Task: estimate the HSE12s result for the Y2Pd6B(0001) surface (R-3m) (slab thickness = 13.9 Å).
Answer: computed band-gap energy 0.00 eV

Task: estimate the HSE12s result for BaMgAg (P4/nmm).
Answer: N(E) within ~0.2 eV of EF 0.809 states/eV per atom

Q: What does HSE06 give for the Sr2Ag(101) surface (I4/mcm) (slab thickness = 13.2 Å)?
A: The computed band-gap energy is 0.00 eV.

Task: estimate the r2SCAN+rVV10+SOC result for the point defect Zn_Al in perovskite Ti3AlC (1 out of 8).
Answer: substitution energy 0.41 eV

Q: What does SevenNet-l3i5 (machine-learned potential) give for a neutral Sn-on-Ge antisite (site 10 of 10) in SnGe5 (Cm) (36-atom cell, Ge-rich)?
A: The formation energy E_f is -0.10 eV.

Q: What does SevenNet-l3i5 (machine-learned potential) give for the neutral point defect O_i in BaAu2O2 (I41/amd) (vs. pure elements, 30 atoms/cell)?
A: The formation energy E_f is 0.34 eV.

Task: estimate the LDA result for the point defect In_Au (next to 4 Au and 8 Pd) in TiPd4Au3 (C2/m) (1 out of 12).
Answer: N(E) within ~0.4 eV of EF 0.535 states/eV per atom

Q: What does r2SCAN50 give for Lu2Sn2O7 (Fd-3m)?
A: The computed largest energy gap near the Fermi level is 7.789 eV and the computed energy gap between occupied and unoccupied states is 7.789 eV.

Task: estimate the r2SCAN+D4 result for the hcp Ca(0001) surface (P63/mmc) (slab thickness = 16.0 Å) (remark: doubtful: it includes the strain energy of another functional's geometry).
Answer: E_surf 0.52 J/m²

Task: estimate the SevenNet-0 (machine-learned potential) result for Cs4Rb4Te3Se (I4mm).
Answer: aggregate shear-wave velocity VS 1.137 km s⁻¹ and elastic-constant Debye temperature TD 100.0 K

Task: estimate the HISS result for In substituting for Sn in CdGa2SnO6 (C2/c) (1 in 4).
Answer: computed largest energy gap near the Fermi level 3.113 eV, computed energy gap between occupied and unoccupied states 0.227 eV, net μ_spin per cell 1 Bohr magnetons and maximum local spin moment 0.359 Bohr magnetons

Task: estimate the vdW-DF-C09 result for the point defect Al_Ir in Ca4IrO6 (R-3c) (1 out of 4).
Answer: net μ_spin per cell 4 Bohr magnetons and maximum local spin moment 0.746 Bohr magnetons

Q: What does HSE06 give for Pb2SeTe (I41/amd)?
A: The computed band-gap energy is 0.82 eV.
When PbSe0.5Te0.5 (alloy, Fm-3m) is measured, the band gap is 0.3 eV (300 K, optical gap).

Q: What does HSE06 give for Ge5Si9C2 (Pm)?
A: The computed energy gap between occupied and unoccupied states is 0.119 eV.

Q: What does LDA give for Sn3Ge4Si5 (Pm)?
A: The N(E) within ~0.4 eV of EF is 0.060 states/eV per atom.

Q: What does r2SCAN give for Ge substituting for Si (6-fold site) in Ti2MoC2Si (P3m1) (1 in 8)?
A: The lattice constant a is 3.062 Å, the c lattice constant is 17.70 Å and the lattice volume change on a per-atom basis is 0.339 %.

Task: estimate the HSEsol result for the (100) surface of CaPdCd (Pnma) (10.8 Å film).
Answer: vacuum work function 3.98 eV

Task: estimate the r2SCAN+SOC result for the neutral point defect Ar_i in Sr2Ag3GaAl4 (P-4m2) (vs. pure elements, 30 atoms/cell) (remark: doubtful: it includes the strain energy of another functional's geometry).
Answer: formation energy E_f 4.06 eV

Q: What does PET-MAD-S 1.6 (machine-learned potential) give for Ti10B3C3Si4 (P2/m)?
A: The average volume per atom is 12.9 Å³/atom.

Task: estimate the HSE06 result for the AuAg2S2(101) surface (I4/mmm) (slab thickness = 7.2 Å) (remark: doubtful: it includes the strain energy of another functional's geometry).
Answer: E_surf 0.35 J/m²

Q: What does LDA give for the point defect Cl_Se (site 4 of 5) in Ga7AlTe3Se5 (P3m1) (Cl doping level: 6.67%) (remark: doubtful)?
A: The net μ_spin per cell is 0.003 Bohr magnetons and the maximum local spin moment is 0.000 Bohr magnetons.

Q: What does rev-vdW-DF2 give for the Pd3Au3Cu2(100) surface (Immm) (slab thickness = 9.8 Å)?
A: The vacuum work function is 5.40 eV.

Task: estimate the r2SCAN result for the point defect Se_S in MgHgZn2S4 (I-42m) (1 out of 16).
Answer: lattice constant a 5.563 Å, c lattice constant 11.37 Å, ⟨d⟩ from the doped site to its 4 NNs 2.512 Å and lattice volume change on a per-atom basis 0.916 %

Task: estimate the HSE06 result for the neutral point defect Pt_Y in YPtAg2 (I4/mmm) (vs. pure elements, 36 atoms/cell) (remark: doubtful: it includes the strain energy of another functional's geometry).
Answer: formation energy E_f 3.02 eV